* KLaTe$_{2}$ (R$\bar{3}$m): HSEsol calculated electronic band gap 2.15 eV
* palmierite-type Ba$_{3}$Nb$_{2}$O$_{8}$: evGW0@r2SCAN calculated electronic band gap 6.28 eV
* La$_{4}$Ti$_{3}$O$_{12}$ (R$\bar{3}$), under biaxial strain of -1.2% in the (11$\bar{2}$0) plane: r2SCAN+rVV10+SOC calculated electronic band gap 3.32 eV; vs observed: unstrained La4Ti3O12 (R-3): band gap = 3.9 eV (powder, diffuse reflectance)
* Ni$_{3}$AgAu$_{2}$In$_{6}$ (R$\bar{3}$): PBEsol calculated electronic band gap 0.00 eV
* Ni3In (Pm-3m): PBEsol+SOC calculated electronic band gap 0.00 eV; vs observed: Ni3In (P63/mmc): band gap = 0 eV (a metal, no gap)
* Ra2CdSeO6 (Fm-3m), on the lattice of Ra2ZnSeO6: LAK calculated electronic band gap 1.00 eV
* BaPt$_{4}$Cd (F$\bar{4}$3m): r2SCAN+SOC calculated electronic band gap 0.00 eV
* GaAl$_{3}$Sb$_{3}$As (Pmm2), under biaxial strain of +1.5% in the (100) plane: HSE06 calculated electronic band gap 1.11 eV